With PET-OMat-S+D3(BJ) (machine-learned potential), we obtain for SnPtS$_2$Se$_2$ (Pm) (under 8 GPa) (remark: without LO-TO splitting) a top zone-centre optical mode of 344 cm⁻¹. With SevenNet-0 (machine-learned potential), we obtain for IrRhCo2 (R-3m) (remark: without LO-TO splitting) a top zone-centre optical mode of 239 cm⁻¹. With PW91, we obtain for beta′-TaRu (remark: without LO-TO splitting) a top zone-centre optical mode of 144 cm⁻¹. With PET-OMat-S (machine-learned potential), we obtain for FeGa$_2$Se$_4$ (I$\bar{4}$2m) (remark: without LO-TO splitting) a top zone-centre optical mode of 247 cm⁻¹. With GGA-PBEsol, we obtain for NiRu (P4/mmm) (remark: without LO-TO splitting) a top zone-centre optical mode of 242 cm⁻¹. With PET-OMat-S (machine-learned potential), we obtain for Ni4N (P-43m) (remark: without LO-TO splitting) a top zone-centre optical mode of 679 cm⁻¹. With GFN1-xTB (tight binding), we obtain for Ge3Si5 (Amm2) (remark: without LO-TO splitting) a top zone-centre optical mode of 436 cm⁻¹. Calculations on TiZrS$_4$ (P3m1) (ε = +1.5% along [11$\bar{2}$0], all other strain components zero) with PET-MAD-S 1.6+D3(BJ) (machine-learned potential) (remark: without LO-TO splitting) yield a top zone-centre optical mode of 375 cm⁻¹. With GGA-PBEsol, we obtain for Ga$_6$PN$_5$ (P31m) (ε$_{biax}$ = +1% in the (0001) plane) (remark: without LO-TO splitting) a top zone-centre optical mode of 633 cm⁻¹. Calculations on InGa$_5$N$_5$Sb (P3m1) with GFN1-xTB (tight binding) (remark: without LO-TO splitting) yield a top zone-centre optical mode of 525 cm⁻¹. With rev-vdW-DF2, we obtain for B2NP (P-6m2) (remark: without LO-TO splitting) a top zone-centre optical mode of 1337 cm⁻¹. Calculations on a sheet of WSSe (+1.5% biaxial strain in its plane) with MACE-MPA-0 (machine-learned potential) (remark: without LO-TO splitting) yield a top zone-centre optical mode of 390 cm⁻¹. Calculations on tetragonal Ti2TaMoAl12 (P4/mmm) with PET-OMat-S (machine-learned potential) (remark: without LO-TO splitting) yield a top zone-centre optical mode of 360 cm⁻¹. With GGA-PBE, we obtain for Al$_5$GaP$_6$ (P31m) (+1.6% biaxial (0001) strain at constant perpendicular cell length) (remark: without LO-TO splitting) a top zone-centre optical mode of 408 cm⁻¹. With GGA-PBE, we obtain for GaAl$_3$N$_4$ (P$\bar{4}$3m) (remark: without LO-TO splitting) a top zone-centre optical mode of 692 cm⁻¹. With SevenNet-0 (machine-learned potential), we obtain for NbV$_3$O$_8$ (Pmmm) (remark: without LO-TO splitting) a top zone-centre optical mode of 670 cm⁻¹. Calculations on PdNi$_3$Ge$_2$Si$_2$ (Pm) with MACE-MPA-0 (machine-learned potential) (remark: without LO-TO splitting) yield a top zone-centre optical mode of 370 cm⁻¹. With GGA-PBEsol, we obtain for HfO$_2$ (P3$_2$21) (remark: doubtful; without LO-TO splitting) a top zone-centre optical mode of 953 cm⁻¹. Measurements on HfO2 (P21/c) find a highest zone-centre phonon of 773 cm⁻¹ (Raman scattering). Calculations on L10 AuCu (P4/mmm) (ε$_{biax}$ = +2% in the (001) plane) with PET-OMat-S (machine-learned potential) (remark: without LO-TO splitting) yield a top zone-centre optical mode of 185 cm⁻¹. Calculations on B1 YAs with PET-OMat-S (machine-learned potential) (remark: without LO-TO splitting) yield a top zone-centre optical mode of 165 cm⁻¹. Calculations on SnGeO$_4$ (Cmmm) (ε$_{biax}$ = -1% in the (001) plane) with LDA (remark: without LO-TO splitting) yield a top zone-centre optical mode of 813 cm⁻¹. Calculations on Na3CuBr4 (P-43m) with MACE-MPA-0 (machine-learned potential) (remark: without LO-TO splitting) yield a top zone-centre optical mode of 170 cm⁻¹. With LDA, we obtain for HfSSe (P3m1) (remark: without LO-TO splitting) a top zone-centre optical mode of 304 cm⁻¹. With rSCAN, we obtain for a sheet of PtO2 (+1.6% biaxial strain in its plane) (remark: without LO-TO splitting) a top zone-centre optical mode of 570 cm⁻¹.